Within optB88-vdW, Ag$_{2}$CdI$_{4}$ (P$\bar{4}$2m, No. 111) is found to have a volume of 38.7 Å³ per atom.

Within PET-OMAD-S (machine-learned potential), SnSi2Ge3 (Cm) (+2% biaxial strain in the (001) plane) is found to have an energy relative to the unstrained cell of 6.577 meV/atom and a mean in-plane stress, positive in tension of 2.196 GPa.

Within HISS, Zn2HgSTe2 (Imm2) (on the lattice of Cd2HgSTe2) is found to have a calculated smallest direct gap of 1.093 eV.

Within BEEF-vdW, V$_{4}$PtZn (P4/mmm, No. 123) is found to have a volume of 14.1 Å³ per atom.

In$_{5}$AlN$_{3}$P$_{3}$ (P3m1, No. 156) ([0001], [1$\bar{1}$00] shear strain component = +1.8%) was studied in PBEsol, where its lowest optical phonon at the zone centre (negative if imaginary) equals 32.88 cm⁻¹.

Within PBEsol, BaSrPd2Zn2 (P-3m1) (remark: doubtful) is found to have a density of states within about 0.2 eV of the Fermi level of 0.473 states/eV per atom.

Within r2SCAN, La$_{3}$CoSn (Pm$\bar{3}$m, No. 221) (-1.6% isotropic strain within the (111) plane) is found to have a density of states within about 0.2 eV of the Fermi level of 0.666 states/eV per atom, an energy relative to the unstrained cell of 5.525 meV/atom and a mean in-plane stress, positive in tension of -1.905 GPa.

Pb$_{2}$Zn$_{2}$STe$_{2}$Se (Pm, No. 6) was studied in PET-OMAD-S (machine-learned potential), where its energy of formation equals -0.38 eV per atom.

PbS (P2$_{1}$/m, No. 11) (under an applied pressure of 1.5 GPa) was studied in HSE06 (remark: without LO-TO splitting), where its top optical phonon equals 268 cm⁻¹. In experiments on PbS (Fm-3m) at ambient pressure, the highest zone-centre phonon is 65 cm⁻¹ (at 300 K).

Cs$_{3}$RbAu$_{2}$P$_{2}$ (Pm, No. 6) was studied in WC, where its energy of formation equals -0.55 eV per atom.

Y$_{2}$AlInO$_{6}$ (Cm, No. 8) was studied in PBEsol, where its lowest optical phonon at the zone centre (negative if imaginary) equals 87.76 cm⁻¹.

Nb$_{2}$Ni$_{4}$Al$_{3}$Ge$_{3}$ (I4/mmm, No. 139) (under an applied pressure of 20 GPa) was studied in HISS, where its density of states within about 0.4 eV of the Fermi level equals 0.180 states/eV per atom.

Within TASK, wurtzite CdS is found to have a calculated band gap of 2.67 eV. Measurements on it find a band gap of 2.42 eV (bulk).

Within LDA, SrV$_{2}$O$_{6}$ (C2/m, No. 12) (remark: doubtful) is found to have a mean electron mass of 5.06 electron masses.

KTlInTaSe4 (I222) was studied in HSE06, where its calculated band gap equals 2.42 eV.

TaTi$_{3}$C$_{2}$N$_{2}$ (I4/mmm, No. 139) was studied in GFN1-xTB (tight binding), where its lowest optical phonon at the zone centre (negative if imaginary) equals 145.3 cm⁻¹.